Simulation summary

Q: What does DFT (PBE) give for intermetallic HfAuGa (space group P-6m2, no. 187) (+4.5% biaxial strain in the (0001) plane, other dimensions held)?
A: The calculated band gap is 0.00 eV.

Q: What does HSE06@PBE give for Al2PAs (space group Pm, no. 6) (+0.8% uniaxial strain along [010])?
A: The calculated band gap is 2.01 eV.

Task: estimate the r2SCAN meta-GGA result for GeGa2Sb2Se7 (space group P3m1).
Answer: calculated band gap 0.17 eV

Q: What does PBE0@PBE give for calcite CaCO3 (space group R-3c)?
A: The calculated band gap is 8.01 eV.

Task: estimate the DFT (PBEsol) result for a free-standing 2D crystal of GeSb2Te4 (-1% uniaxial strain in its plane, at right angles to a shortest lattice vector).
Answer: calculated band gap 0.35 eV

Task: estimate the DFT (PBEsol) result for Nb4TaN5 (space group P-6m2) (-1% uniaxial strain along [0001]).
Answer: calculated band gap 0.00 eV

Q: What does DFT (PBEsol) give for As2O5 (space group Fdd2, no. 43)?
A: The calculated band gap is 2.15 eV.

Task: estimate the HSE06@PBE result for the lead silicide PbSi9 (space group I-4, no. 82).
Answer: calculated band gap 1.00 eV

Q: What does revPBE give for In2B2N3P (space group Cm, no. 8) (remark: doubtful: so small a gap may close between the k-points)?
A: The calculated band gap is 0.08 eV.

Q: What does revTPSS give for cubic perovskite AlYO3 (on the lattice of InAlO3)?
A: The calculated band gap is 2.86 eV.

Q: What does BLYP give for the silver indium iodide AgInI2 (space group I4/mcm, no. 140) (+2% biaxial strain in the (110) plane)?
A: The calculated band gap is 1.11 eV.

Q: What does HSE06 hybrid DFT give for SnHfN2F2 (space group P-4m2, no. 115)?
A: The calculated band gap is 2.89 eV.

Task: estimate the GLLB-SC result for SiGeC2 (space group P-6m2, no. 187) (-0.75% biaxial strain in the (10-10) plane).
Answer: calculated band gap 3.26 eV

Task: estimate the revPBE result for Cu2InAlO4 (space group P2/m) (+1.5% uniaxial strain along [010]).
Answer: calculated band gap 1.13 eV

Task: estimate the DFT (PBEsol) result for tetragonal LiH2N.
Answer: calculated band gap 3.25 eV

Task: estimate the HSE06 hybrid DFT result for InGa2Al2P5 (space group Imm2) (-3.6% biaxial strain in the (010) plane).
Answer: calculated band gap 1.49 eV

Q: What does DFT (PBEsol) give for the platinum nickel silicide PtNiSi2 (space group Pmn21, no. 31) (at 6 GPa)?
A: The calculated band gap is 0.00 eV.

Q: What does DFT (PBEsol) give for scheelite-type BaWO4 (space group I41/a)?
A: The calculated band gap is 4.61 eV.

Task: estimate the r2SCAN meta-GGA result for a free-standing 2D crystal of hafnium sulfide HfS2.
Answer: calculated band gap 1.70 eV

Q: What does HSEsol give for the magnesium tin nitride MgSnN2 (space group P3m1, no. 156) (on the lattice of MgGeN2)?
A: The calculated band gap is 1.32 eV.
In the lab, unstrained MgSnN2 (alloy, Fm-3m) shows a band gap of 2.3 eV.

Q: What does HSE06@PBE give for YInGa2O6 (space group P-3m1) (-3% biaxial strain in the (0001) plane)?
A: The calculated band gap is 3.72 eV.

Q: What does r2SCAN meta-GGA give for NiMn (space group R-3m) (+3% biaxial strain in the (0001) plane)?
A: The calculated band gap is 0.00 eV.
As measured, unstrained NiMn (L1_0, P4/mmm) has a band gap of 0 eV (a metal, no gap).

Q: What does r2SCAN meta-GGA give for AlB2N3 (space group Cmc21, no. 36) (-0.8% biaxial strain in the (010) plane)?
A: The calculated band gap is 4.81 eV.

Task: estimate the PBE0@PBE result for Li2HCl (space group R-3m, no. 166).
Answer: calculated band gap 5.80 eV

Q: What does rev-vdW-DF2 give for the calcium hafnium arsenide CaHfAs2 (space group R-3m, no. 166) (+0.5% biaxial strain in the (0001) plane)?
A: The calculated band gap is 0.00 eV.

Q: What does HSE06 hybrid DFT give for the zirconium hafnium oxide Zr2HfO6 (space group I4/mmm, no. 139) (at 6 GPa)?
A: The calculated band gap is 5.12 eV.

Task: estimate the DFT-LDA result for NbTaCN (space group P3m1, no. 156) (+0.5% biaxial strain in the (0001) plane).
Answer: calculated band gap 0.00 eV

Q: What does HSE06@PBE give for the gallium aluminum nitride Ga3AlN4 (space group Pm, no. 6) (+2% biaxial strain in the (001) plane, other dimensions held)?
A: The calculated band gap is 3.33 eV.
In experiments on Al0.25Ga0.75N (alloy), the optical gap is 4.2 eV (film, nanostructure, 10 K, approximate absorption edge, waveguide layer in GaN quantum dot heterostructure, photoluminescence excitation).

Q: What does WC give for Ru2CO (space group P-6m2, no. 187)?
A: The calculated band gap is 0.00 eV.

Q: What does DFT (PBEsol) give for zinc-blende GaN (space group F-43m) (+3% biaxial strain in the (110) plane)?
A: The calculated band gap is 1.23 eV.
When unstrained GaN (zincblende, F-43m) is measured, the band gap is 3.3 eV (0 K, direct).

Q: What does PBE0@PBE give for the barium strontium zirconium oxide BaSrZr2O6 (space group P4/mmm, no. 123) (at 2 GPa)?
A: The calculated band gap is 5.79 eV.

Q: What does HSEsol give for the sodium antimonide NaSb (space group F-43m, no. 216)?
A: The calculated band gap is 0.00 eV.
Experimentally, NaSb (monoclinic, P21/c) has a band gap of 0.8 eV (approximate).